Task: estimate the DFT-PBEsol result for Si₂Ge₂N₄SO (Cm, No. 8) (m/n superlattice, m = 2, n = 2).
Answer: atomic volume 13.4 Å³/atom

Task: estimate the r2SCAN+rVV10 result for ordered SnBiTe₁.₅Se₁.₅ (P-1, No. 2) (m/n superlattice, m = 2, n = 2).
Answer: atomic volume 30.5 Å³/atom

Q: What does DFT-PBEsol give for TaWRh₄Ni₂ (Amm2, No. 38) (m/n superlattice, m = 3, n = 3)?
A: The atomic volume is 13.4 Å³/atom.

Task: estimate the DFT-PBEsol result for InGaNAs (P3m1, No. 156).
Answer: atomic volume 18.9 Å³/atom

Q: What does DFT-r2SCAN give for Ti₃Ge (Cmcm, No. 63)?
A: The atomic volume is 15.9 Å³/atom.

Q: What does DFT-PBEsol give for Ti₂Al₂N (R-3m, No. 166)?
A: The atomic volume is 14.2 Å³/atom.

Q: What does DFT-r2SCAN give for ordered Hf₀.₅Ti₀.₅In₀.₅Al₀.₂₅Ga₀.₂₅ (Pmm2, No. 25) (m/n superlattice, m = 2, n = 2)?
A: The atomic volume is 18.6 Å³/atom.

Q: What does revTPSS give for YS2 (Immm)?
A: The atomic volume is 22.5 Å³/atom.

Task: estimate the WC result for ordered Zr₀.₅Ti₀.₅Si₀.₅Ge₀.₅ (Pmmm, No. 47) (m/n superlattice, m = 1, n = 1).
Answer: atomic volume 16.8 Å³/atom

Q: What does PET-OMAD-S (machine-learned potential) give for Nb₅V₅Pd₂ (Pmmm, No. 47) (m/n superlattice, m = 1, n = 1)?
A: The atomic volume is 15.3 Å³/atom.

Q: What does DFT-r2SCAN give for Ti₄GaCuZn₆ (P2/c, No. 13) (m/n superlattice, m = 2, n = 2)?
A: The atomic volume is 14.7 Å³/atom.

Task: estimate the PET-MAD-S 1.6 (machine-learned potential) result for ordered SrPt₂Sn₀.₅Ge₀.₅Si (P-4m2, No. 115) (m/n superlattice, m = 1, n = 1).
Answer: atomic volume 19.8 Å³/atom

Task: estimate the DFT-PBEsol result for TlAgSe (P4/nmm, No. 129).
Answer: atomic volume 24.3 Å³/atom
Experiment gives TlAgSe (Pnma) a volume of 25.11 Å³/atom (diffraction).

Task: estimate the DFT-r2SCAN result for BaZn₂Bi₂ (I4/mmm, No. 139).
Answer: atomic volume 28.4 Å³/atom

Task: estimate the DFT-r2SCAN result for Ag₂Pt (P-3m1, No. 164).
Answer: atomic volume 16.4 Å³/atom

Q: What does DFT-r2SCAN give for Rb₂AgP (Cmcm, No. 63)?
A: The atomic volume is 31.3 Å³/atom.

Q: What does MACE-MPA-0 (machine-learned potential) give for Ba₂CaIn₂Sb₄ (C2/m, No. 12)?
A: The atomic volume is 34.7 Å³/atom.

Task: estimate the DFT-HSE06 result for TiFeIrAl (F-43m, No. 216).
Answer: atomic volume 13.1 Å³/atom

Q: What does DFT-PBEsol give for YGaGe (P2/c) (2 + 2 superlattice)?
A: The atomic volume is 21.3 Å³/atom.

Task: estimate the DFT-PBEsol result for ordered ZnSi₀.₅Ge₀.₅PSb (P1, No. 1) (m/n superlattice, m = 2, n = 2).
Answer: atomic volume 23.0 Å³/atom

Task: estimate the DFT-r2SCAN result for Sr₂CuBi (Fm-3m, No. 225).
Answer: atomic volume 31.3 Å³/atom

Q: What does DFT-HSE06 give for Pb₃SnTe₄ (C2/m, No. 12)?
A: The atomic volume is 33.9 Å³/atom.

Q: What does LAK give for Ta₄CoNi (Cmme, No. 67) (m/n superlattice, m = 1, n = 1)?
A: The atomic volume is 16.1 Å³/atom.

Task: estimate the DFT-HSE06 result for Ba2La2Cu2Se3S3 (P-1) (2 + 2 superlattice).
Answer: atomic volume 27.8 Å³/atom